Task: estimate the r2SCAN+U result for NiInAtO6 (P42nm).
Answer: first-neighbor distance r(At–O) 2.01 angstrom, first-neighbor distance r(Ni–O) 2.05 angstrom and first-neighbor distance r(In–O) 2.13 angstrom

Task: estimate the r2SCAN+U result for monoclinic trirutile CrTa2O6.
Answer: Néel transition temperature 30 K, mean-field critical temperature 39 K, ΘCW 12 K, total magnon bandwidth W_mag 7.3 meV, maximum magnon velocity 1.7 km/s and minimum spin-wave velocity 1.2 km/s
Measurements on it find a Néel temperature of 10.3 K (by neutron diffraction, on a powder) and a Curie-Weiss temperature of -30 K (from the magnetic susceptibility, on a powder).

Q: What does r2SCAN+rVV10 give for C12H7N3OS (Cc)?
A: The B0 is 13 GPa.

Task: estimate the r²SCAN result for LaMgAu2Ga (I-4m2) (remark: elastically unstable).
Answer: mass per unit volume 9.49 g cm⁻³

Task: estimate the r²SCAN result for SrCa2Ag (Pnma).
Answer: silver 4d occupation number per atom 9.9 and EF-referenced center of mass of the occupied Ag 4d partial DOS -5.01 eV

Task: estimate the r²SCAN result for VCrRhIr (Pmmm).
Answer: plasma frequency ωp 4.07 eV, rms electron group velocity at EF 3.72 ×10⁵ m/s, bulk resistivity × electron mean free path 12.0 ×10⁻¹⁶ Ω m², lowest free-carrier plasma energy 3.82 eV, maximum plasma frequency 4.39 eV and resistivity–mean free path product along the best axis 11.1 ×10⁻¹⁶ Ω m²

Q: What does r²SCAN give for CaVF7 (P21/m)?
A: The effective mass of electrons at an angle of 16° to the crystallographic a axis is 26 m0 and the effective mass of electrons in the plane perpendicular to that direction is 13 m0.

Task: estimate the r²SCAN result for BaAg2Al2 (P4/nmm).
Answer: density of electronic states at εF 0.59 per eV per atom

Q: What does r²SCAN give for three-layer Aurivillius La2Bi2Ti3O12?
A: The energy above the convex hull is 2 meV/atom, the crystal binding energy relative to isolated atoms is 6.17 eV atom⁻¹, the mass per unit volume is 7.12 g cm⁻³ and the formation energy E_f calculated with spin–orbit coupling (SOC) is -2.936 eV atom⁻¹.

Task: estimate the r²SCAN result for alpha-Ce (Fm-3m).
Answer: unscreened free-carrier plasma energy ħω_p 4.78 eV, energy of the lowest-lying plasmon 10.83 eV, plasmonic FOM (−Re ε/Im ε) at 633 nm 0.33, total solar absorptance of an opaque surface 26 %, visible light transmission (VLT) through a 10 nm film 8 % and average interband ε₂ between 800 and 2500 nm 95

Task: estimate the r²SCAN result for Zr4N3S (P63/mmc).
Answer: imaginary part of the interband dielectric function at 0.5 eV 58, imaginary part of the interband dielectric function at 0.75 eV 31, imaginary part of the interband dielectric function at 1 eV 33, imaginary part of the interband dielectric function at 1.25 eV 53, imaginary part of the interband dielectric function at 1.5 eV 33 and imaginary part of the interband dielectric function at 2 eV 25

Q: What does r2SCAN+U give for MnAuO3 (P21/m)?
A: The stiffness matrix element C11 is 92.1 GPa, the stiffness matrix element C12 is 42.0 GPa, the stiffness matrix element C13 is 91.1 GPa, the stiffness matrix element C22 is 255 GPa, the stiffness matrix element C23 is 55.7 GPa and the stiffness matrix element C33 is 144 GPa.

Task: estimate the r²SCAN result for Zr3NiPdAuAl3 (P-6).
Answer: gold 5d occupation number per atom 9.4, EF-referenced center of mass of the occupied Au 5d partial DOS -5.69 eV, aluminum 3p occupation number per atom 2.5 and EF-referenced center of mass of the occupied Al 3p partial DOS -3.02 eV

Q: What does r²SCAN give for bcc Fe (Im-3m)?
A: The mean atoms-in-molecules (AIM) basin volume for Fe is 11.8 Å3.

Q: What does r2SCAN+U give for CaZnVF6 (P-31c)?
A: The local magnetic moment on V is 2.28 μ_B.

Task: estimate the r2SCAN+rVV10 shifted to the HSE06 gap result for K4Ac3NpS8 (R-3m).
Answer: refractive index in the long-wavelength limit 2.10, ion-clamped dielectric constant 4.41, 589 nm refractive index 2.23, Δn(λ → ∞) 0.144, 589 nm birefringence 0.230 and absorption threshold for vertical transitions at α = 1 μm⁻¹ 2.38 eV

Q: What does r2SCAN+rVV10 give for Cs3Te22 (I4/m)?
A: The formation energy from the elements is -0.28 eV atom⁻¹.

Task: estimate the r²SCAN result for Cu3ZnF8 (P1).
Answer: stiffness matrix element C44 11.1 GPa, stiffness matrix element C55 15.1 GPa, stiffness matrix element C66 28.3 GPa, stiffness matrix element C14 10.4 GPa, stiffness matrix element C15 1.3 GPa and stiffness matrix element C16 -12.1 GPa

Q: What does r²SCAN give for VCo2Pt2 (Cmcm)?
A: The plasma frequency ωp is 3.70 eV, the rms electron group velocity at EF is 3.30 ×10⁵ m/s, the bulk resistivity × electron mean free path is 13.7 ×10⁻¹⁶ Ω m², the lowest free-carrier plasma energy is 2.66 eV, the maximum plasma frequency is 4.26 eV and the resistivity–mean free path product along the best axis is 10.4 ×10⁻¹⁶ Ω m².

Task: estimate the r²SCAN result for La2Co3Si5 (Ibam).
Answer: La 5d projected DOS at the Fermi level (states/eV per La atom) 0.47, La 4f projected DOS at the Fermi level (states/eV per La atom) 0.078, Co 3d projected DOS at the Fermi level (states/eV per Co atom) 0.81 and Si 3p projected DOS at the Fermi level (states/eV per Si atom) 0.24

Q: What does r2SCAN+U give for LaNiNpO6 (P-31c)?
A: The mh (∥ ab) is 5.3 m0.

Q: What does r²SCAN give for La2Ni3Ga2 (Cmcm)?
A: The imaginary part of the interband dielectric function at 0.5 eV is 76, the imaginary part of the interband dielectric function at 0.75 eV is 52, the imaginary part of the interband dielectric function at 1 eV is 39, the imaginary part of the interband dielectric function at 1.25 eV is 32, the imaginary part of the interband dielectric function at 1.5 eV is 28 and the imaginary part of the interband dielectric function at 2 eV is 21.

Task: estimate the r2SCAN+rVV10 result for C13H13N5S (P-1).
Answer: atomic volume 10.0 A^3/atom

Task: estimate the r²SCAN result for Pt4CuGa (C2/m).
Answer: energy width ΔE of the hyperbolic window 0.00 eV and average interband ε₂ between 800 and 2500 nm 33

Task: estimate the r²SCAN result for NiZrS2 (Pnma).
Answer: first-neighbor distance r(Ni–S) 2.22 angstrom and first-neighbor distance r(Zr–S) 2.54 angstrom

Task: estimate the r2SCAN+U+rVV10 result for CsMnRhCl6 (P312).
Answer: mean local plus induced spin moment per Mn atom 5 μ_B

Q: What does r²SCAN give for Ca2Hf3O8 (C2/m)?
A: The stiffness matrix element C44 is 68.5 GPa, the stiffness matrix element C55 is 56.6 GPa, the stiffness matrix element C66 is 33.9 GPa, the stiffness matrix element C15 is -2.2 GPa, the stiffness matrix element C25 is -6.3 GPa and the stiffness matrix element C35 is -37.5 GPa.

Task: estimate the r²SCAN result for Sc6CoSb2 (P-62m).
Answer: real part of the dielectric function at 633 nm 3.1 and absorptive part ε2 of the complex permittivity for 633 nm light 15

Task: estimate the r²SCAN result for cubic Laves phase PuPt2.
Answer: formation energy from the elements -1.03 eV atom⁻¹
In the lab, PuPt2 (Fd-3m) shows a formation enthalpy of -190 kJ/mol (298 K, Knudsen effusion mass spectrometry).

Task: estimate the r2SCAN+U result for TlCr3O8 (C2/m).
Answer: separation of the two highest valence bands in the VBM spin channel 0.04 eV

Q: What does r²SCAN give for Cu5Al (Amm2)?
A: The imaginary part of the interband dielectric function at 0.5 eV is 88, the imaginary part of the interband dielectric function at 0.75 eV is 75, the imaginary part of the interband dielectric function at 1 eV is 45, the imaginary part of the interband dielectric function at 1.25 eV is 26, the imaginary part of the interband dielectric function at 1.5 eV is 20 and the imaginary part of the interband dielectric function at 2 eV is 11.

Task: estimate the r2SCAN+rVV10 result for La5Sn2Te2 (Cmce).
Answer: relative change in magnetic moment per unit volumetric strain, (dM/M)/(dV/V) 2.63 and bulk modulus of elasticity 53.2 GPa